| Crystal | Symmetry | Case | Theory | Remark | Result | experiment |
|---|---|---|---|---|---|---|
| Ruddlesden-Popper SnBa2O4 | - | - | PBEsol | - | static dielectric constant 20 | - |
| CsCl-type RbCl | - | +0.5% isotropic strain within the (110) plane | PBEsol | - | energy relative to the unstrained cell 0.107 meV/atom; mean in-plane stress, positive in tension 0.185 GPa | - |
| ScCuNF | No. 156 | - | BLYP | without LO-TO splitting | highest zone-center phonon frequency 577 cm-1 | - |
| Fe2BaP2 | No. 139 | at 10 GPa | PBEsol | - | volume 16 Å³/atom | Fe2BaP2 (I4/mmm) at ambient pressure: volume 18.35 Å³/atom (diffraction) |
| ordered VS1.75Se0.25 | No. 160 | - | PET-OMat-S (machine-learned potential) | without LO-TO splitting | highest zone-center phonon frequency 386 cm-1 | - |
| CuGaSe2 | P4/mmm | +3% uniaxial strain along [001], other dimensions held | LDA | - | calculated band gap 0.0 eV | unstrained CuGaSe2 (chalcopyrite, I-42d): band gap 1.68 eV (300 K) |
| Ni2CoIrSi4 | No. 6 | - | PBE | - | density of states within about 0.2 eV of the Fermi level 0.354 states/eV per atom | - |
| ordered Sb2S1.5Te1.5 | No. 71 | - | revPBE+D3(BJ) | doubtful: it includes the strain energy of another functional's geometry | formation energy 0.0 eV/atom | - |
| ZrHgNSb | No. 156 | at the lattice parameters of HgTiNSb | PBEsol+SOC | doubtful | density of states within about 0.2 eV of the Fermi level 0.212 states/eV per atom | - |
| Hf2S3Se | Imm2 | on the lattice of Mo2S3Se | r2SCAN+D3(BJ) | - | calculated band gap 0.0 eV | - |
| Al2GaAs3 | No. 156 | - | PBEsol | - | shear modulus (Hill average) 40.62 GPa; Young's modulus (Hill average) 102.4 GPa | - |
| In2Ga2SSe3 | - | sheet, +1.5% biaxial strain in its plane | PET-OMat-S (machine-learned potential) | - | energy relative to the unstrained cell 3.257 meV/atom; mean in-plane stress, positive in tension 1.022 N/m | - |
| PdRb2Te2 | No. 71 | -1.5% isotropic strain within the (001) plane | PET-OMat-S (machine-learned potential) | - | lowest optical phonon at the zone centre (negative if imaginary) 45.39 cm⁻¹ | - |
| layered perovskite VSr2O4 | - | - | PBEsol | - | net magnetic moment 0.1 μB/atom | - |
| ordered GeS0.5Se0.5 | - | nanosheet | rev-vdW-DF2 | - | calculated band gap 1.3 eV | - |
| NiPtCoMn | No. 47 | - | PET-OMat-S (machine-learned potential) | - | bulk modulus 119 GPa | - |
| NiFeB2 | No. 38 | uniaxial strain ε = +1% along [010] | AM05 | - | density of states within about 0.2 eV of the Fermi level 0.488 states/eV per atom; mean Fermi velocity 2.804 10⁵ m/s; spin polarisation near the Fermi level 1.46 %; largest spin moment on one atom 0.900 μB | - |
| Rb2SnBr4Cl2 | I4/mmm | - | HSE06 | - | calculated band gap 2.5 eV | - |
| MoPbO3 | No. 221 | at 20 GPa | PBE | - | calculated band gap 0.0 eV | - |
| Ti2ZrPb3O9 | No. 65 | - | r2SCAN | - | longest distance from Pb to its first shell of neighbours 3.042 Å | - |
| Hg7S6Se | No. 160 | - | Stillinger-Weber (force field) | - | bulk modulus 66 GPa | - |
| LuSi2TaO8 | No. 119 | - | LAK | - | mean electron effective mass 2.00 m_e | - |
| PbZrSn2O6 | No. 225 | - | HSE06@PBE | - | calculated band gap 2.9 eV | - |
| SrSb2V2O9 | No. 41 | - | PBE+U | - | formation energy -2.3 eV/atom | - |